Computed values

Crystal & Space group & Case & Theory & Remark & Volume [Å³ per atom] & experiment \\
\hline
HfSiO4 & I41/amd & - & PBEsol & - & 10.8 & volume = 10.73 Å³/atom (diffraction) \\
ordered CdS$_{0.5}$Se$_{0.5}$ & P$\bar{4}$m2, tetragonal & +1% uniaxial strain along [001] & AM05 & - & 26.6 & - \\
3R-CuAlO$_{2}$ & - & at 8 GPa & PET-OMat-S+D3(BJ) (machine-learned potential) & - & 9.5 & CuAlO2 (R-3m) at ambient pressure: volume = 10.04 Å³/atom (diffraction) \\
Hf1 N4 V3 & P4/mmm, tetragonal & - & PBEsol & - & 9.4 & - \\
wurtzite MgSe & - & - & PBEsol & - & 26.1 & - \\
As1 Ga2 In1 P2 & P3m1, trigonal & - & r²SCAN & - & 22.9 & - \\
rock-salt SrO & - & - & PBEsol & - & 16.9 & volume = 17.01 Å³/atom (diffraction) \\
Al1 Ru1 & P6$_{3}$/mmc, hexagonal & - & MACE-MPA-0 (machine-learned potential) & - & 14.0 & Al1 Ru1 (Pm-3m): volume = 13.39 Å³/atom (diffraction) \\
beta-CoAl & - & +0.75% uniaxial strain along [110] & PBEsol & - & 11.3 & - \\
ordered Mg$_{0.5}$Zn$_{0.5}$Se & P3m1, trigonal & - & PET-OMAD-S (machine-learned potential) & - & 24.2 & - \\
Al1 Ti1 & P$\bar{3}$m1, trigonal & 2 + 2 superlattice & EAM (force field) & doubtful: it relaxed to a cell whose proportions differ from the given one's by over 8% & 17.7 & - \\
As1 Ga1 & - & -2.4% uniaxial strain along [110] & PET-OMat-S (machine-learned potential) & - & 23.5 & unstrained As1 Ga1 (F-43m): volume = 22.59 Å³/atom (diffraction) \\
Al2 In1 Sc1 & P4/mmm, tetragonal & - & PBE & - & 19.1 & - \\
Ge1 Hf2 & I4/mcm, tetragonal & +0.75% biaxial strain in the (001) plane & PBEsol & - & 19.0 & - \\
In4PN3 & P-43m & - & PBEsol & - & 17.7 & - \\
Li1 P1 Sn1 & P4/nmm, tetragonal & - & MACE-MPA-0 (machine-learned potential) & - & 22.6 & - \\
rhombohedral Sb & R$\bar{3}$m, rhombohedral & -2% biaxial strain in the (10-10) plane & PBEsol & - & 29.1 & unstrained Sb (R-3m): volume = 29.96 Å³/atom (4 K, diffraction) \\
La4 O4 S1 Se1 & C2/m, monoclinic & - & PBE & - & 20.5 & - \\
cubic Li3Bi & Fm-3m & - & r²SCAN & - & 18.6 & - \\
Cs1 P1 Sn1 & P4/nmm, tetragonal & - & RPBE+D3 & - & 49.0 & - \\
As1 Cu2 & P4/nmm, tetragonal & - & PBEsol & - & 13.7 & volume = 14.21 Å³/atom (diffraction) \\
In2AlAs3 & P-3m1 & - & PET-OMAD-S (machine-learned potential) & - & 21.1 & - \\
elpasolite Cs$_{2}$AgBiBr$_{6}$ & - & - & PET-OMAD-S (machine-learned potential) & - & 35.0 & - \\
tetragonal Pt$_{2}$Si & - & - & SevenNet-l3i5 (machine-learned potential) & doubtful: this method may have relaxed the cell to another structure than the given one & 15.8 & volume = 15.49 Å³/atom (diffraction) \\